Computed values

Calculations on Sn3SSe5 (P3m1) with rVV10 yield an average volume per atom of 26.4 Å³/atom.

With r²SCAN, we obtain for Mg2Sc6C (Fm-3m) an average volume per atom of 21.9 Å³/atom.

Calculations on CdHfAs2 (R-3m) with BEEF-vdW yield an average volume per atom of 22.6 Å³/atom.

Calculations on ZrHfRu (I4mm) with r²SCAN yield an average volume per atom of 18.8 Å³/atom.

With MACE-MPA-0 (machine-learned potential), we obtain for Ba2ScAuO6 (Fm-3m) an average volume per atom of 14.2 Å³/atom.

With Hartree-Fock, we obtain for Zn5Se2Te3 (R3m) an average volume per atom of 29.2 Å³/atom.

Calculations on Sc2BiSbSe4Te2 (Cm) with rVV10 yield an average volume per atom of 28.8 Å³/atom.

With SOGGA, we obtain for PtTe5 (P2/m) an average volume per atom of 27.5 Å³/atom.

With PET-MAD-S 1.6 (machine-learned potential), we obtain for ordered AlAs0.2Sb0.8 (R3m) (at 6 GPa) an average volume per atom of 25.7 Å³/atom.

With BEEF-vdW, we obtain for Ga3InNAs3 (Amm2) an average volume per atom of 22.3 Å³/atom.

Calculations on Ca2Zn3O5 (R-3m) with r²SCAN yield an average volume per atom of 11.2 Å³/atom.

With GGA-PBEsol, we obtain for CGe2Pb5 (I-42m) an average volume per atom of 29.7 Å³/atom.

With r²SCAN, we obtain for Al3PSb2 (Pmm2) an average volume per atom of 26.2 Å³/atom.

Calculations on ordered Mg0.2Cd0.2Zn0.6O (R3m) with GGA-PBEsol yield an average volume per atom of 12.6 Å³/atom.

Calculations on Bi2O2Se (I4/mmm) with HISS yield an average volume per atom of 18.2 Å³/atom. In the lab, it shows a volume of 18.49 Å³/atom (diffraction).

With PET-OMat-S (machine-learned potential), we obtain for Zr8Co2NiPd (P422) an average volume per atom of 18.9 Å³/atom.

Calculations on SnPbGe2Si8 (P1) with HSE yield an average volume per atom of 22.9 Å³/atom.

With GGA-PBEsol, we obtain for Zr5MoSi4 (P4/m) an average volume per atom of 17.5 Å³/atom.

With PET-OMat-S (machine-learned potential), we obtain for Heusler CrFe2Ga (Fm-3m) an average volume per atom of 11.4 Å³/atom. Experimentally, it has a volume of 12.35 Å³/atom (diffraction).

Calculations on Cu2CdSiS4 (Pc) with r²SCAN yield an average volume per atom of 19.2 Å³/atom. When Cu2CdSiS4 (Pmn21) is measured, the volume is 19.24 Å³/atom (diffraction).

With LDA, we obtain for ordered TlHf0.5Zr0.5S2Cl (Pm) an average volume per atom of 24.1 Å³/atom.

With r²SCAN, we obtain for wurtzite ZnTe (P63mc) (+1% biaxial strain in the (11-20) plane) an average volume per atom of 29.0 Å³/atom. When unstrained ZnTe (P63mc) is measured, the volume is 27.59 Å³/atom (diffraction).

Calculations on VPt2 (I4/mmm) with r²SCAN yield an average volume per atom of 14.7 Å³/atom. In the lab, VPt2 (Immm) shows a volume of 14.39 Å³/atom (diffraction).

With rSCAN, we obtain for ordered Ta2CSi0.5Ge0.5 (P-6m2) an average volume per atom of 13.9 Å³/atom.

With PET-OMAD-S (machine-learned potential), we obtain for rutile IrO2 (-1% uniaxial strain along [100]) an average volume per atom of 10.5 Å³/atom. Experiment gives unstrained IrO2 (P42/mnm) a volume of 10.68 Å³/atom (diffraction).

With HSE, we obtain for YAlO3 (R-3c) (-1.2% biaxial strain in the (0001) plane) an average volume per atom of 9.9 Å³/atom. Experimentally, unstrained YAlO3 (P63/mmc) has a volume of 12.34 Å³/atom (diffraction).

With r²SCAN, we obtain for MgAs2O6 (P-31m) an average volume per atom of 9.9 Å³/atom.

With SevenNet-0 (machine-learned potential), we obtain for 2H-ScCuO2 an average volume per atom of 13.0 Å³/atom. When it is measured, the volume is 12.77 Å³/atom (100 K, diffraction).

With r²SCAN, we obtain for Pd2Ni (I4/mmm) (+3% uniaxial strain along [001]) an average volume per atom of 13.7 Å³/atom.

Calculations on Sc2Se (P63mc) with GGA-PBEsol yield an average volume per atom of 21.8 Å³/atom.

With GGA-PBEsol, we obtain for Ta5NbC6 (P-62m) an average volume per atom of 11.9 Å³/atom.

With GGA-PBEsol, we obtain for Ta2O5 (Pmmn) (+1.5% uniaxial strain along [010]) an average volume per atom of 13.9 Å³/atom. When unstrained Ta2O5 (Pmmm) is measured, the volume is 12.73 Å³/atom (diffraction).